DFT results

Ti3Se4Te2 in P-3m1, No. 164; DFT (LDA); DOS within ~0.2 eV of EF: 0.424 states/eV per atom
intermetallic Fe2PtNi in Pmmm, No. 47; DFT (PBEsol); net magnetization: 1.6 μB/atom
copper indium gallium selenide Cu2InGaSe4 in I-4, No. 82, under biaxial strain of +3% in the (100) plane, other dimensions fixed; DFT (PBEsol); strain energy: 16.69 meV per atom; mean in-plane stress σ∥ (positive = tensile): 3.777 GPa
sodium copper sulfide NaCu3S2 in C2/m, No. 12; PET-MAD-S 1.6 (machine-learned potential); average volume per atom: 16 Å3/atom
Zr4CP4 in I4/mmm, No. 139; PET-OMAD-S (machine-learned potential) (remark: doubtful: the cell is unstable against strain in DFT); C44: 3.69 GPa
NdAlO3 in R-3c; PET-OMat-S (machine-learned potential); average volume per atom: 11 Å3/atom [measured: volume 10.69 Å³/atom (diffraction)]
indium vanadium selenide InVSe4 in P2_1/c, No. 14, ferromagnetic; DFT (LDA); DOS within ~0.4 eV of EF: 0.594 states/eV per atom; spin polarization near EF: 13.11 %; largest atomic spin magnetic moment: 1.197 μB
ordered MoS0.5Se1.5, isolated sheet; DFT (PBE); lattice constant a: 3.283 Å; b-axis lattice constant: 5.683 Å; average nearest-neighbor distance ⟨dNN⟩: 2.476 Å; vertical distance between the top and bottom atoms: 3.392 Å; minimum distance from S to its nearest neighbors: 2.411 Å; first-shell S bond distance (max.): 2.419 Å
ordered AlP0.6As0.4 in R3m, No. 160; DFT (LDA) (remark: doubtful: it includes the strain energy of another functional's geometry); formation energy: -0.5 eV atom⁻¹
alpha-Na2IrO3, -2.4% axial strain in the [010] direction; DFT (PBEsol); lattice constant a: 5.509 Å; b-axis lattice constant: 9.210 Å; cell parameter along the c axis: 5.576 Å; mass density: 7.109 g/cc; average nearest-neighbor distance ⟨dNN⟩: 2.107 Å; minimum distance from Ir to its nearest neighbors: 2.022 Å [measured: Na2IrO3 (monoclinic honeycomb, C2/m): a = 5.427, b = 9.395, c = 5.614 Å (single crystal, x-ray diffraction, on the paper's own axes)]
Ge3Si in C2/m, +0.8% biaxial strain in the (100) plane; DFT (PBEsol); first-shell Ge bond distance (max.): 2.479 Å; ε⊥ (normal to the (100) plane): -0.324 %
rutile WO2; DFT (PBEsol); DOS within ~0.2 eV of EF: 0.318 states/eV per atom
ordered ZnSe0.4Te0.6 in Cm, No. 8; DFT (PBEsol); average volume per atom: 26 Å3/atom
hafnium titanium tantalum silicide HfTi2TaSi4 in Pmmm, No. 47; DFT (r2SCAN); average volume per atom: 16 Å3/atom
ordered Ge0.375Si0.625 in Cm, No. 8, uniaxial [100] strain of +1.5%, laterally clamped; GFN1-xTB (tight binding) (remark: without LO-TO splitting); highest-frequency Γ mode without LO–TO splitting: 431 1/cm
tungsten molybdenum chromium nitride WMo2CrN4 in P3m1, No. 156; DFT (PBE) (remark: doubtful); lattice constant a: 2.841 Å; cell parameter along the c axis: 11.10 Å; mass density: 10.36 g/cc; average nearest-neighbor distance ⟨dNN⟩: 2.124 Å; minimum distance from Mo to its nearest neighbors: 2.150 Å; first-shell Mo bond distance (max.): 2.243 Å